Q: What does PBEsol give for InAlP2 (space group R3m, No. 160) (under biaxial strain of +3% in the (11-20) plane, other dimensions fixed)?
A: The calculated minimum vertical band gap is 0.913 eV.
As measured, In0.5Al0.5P (zincblende random alloy, F-43m) has a smallest direct gap of 2.6 eV (film, low-temperature optical absorption).

Q: What does revPBE0 give for B3 AlSb (uniaxially strained by -3% along [111], zero transverse strain)?
A: The calculated minimum vertical band gap is 2.936 eV.
Measurements on unstrained AlSb (F-43m) find a smallest direct gap of 2.22 eV (300 K, optical).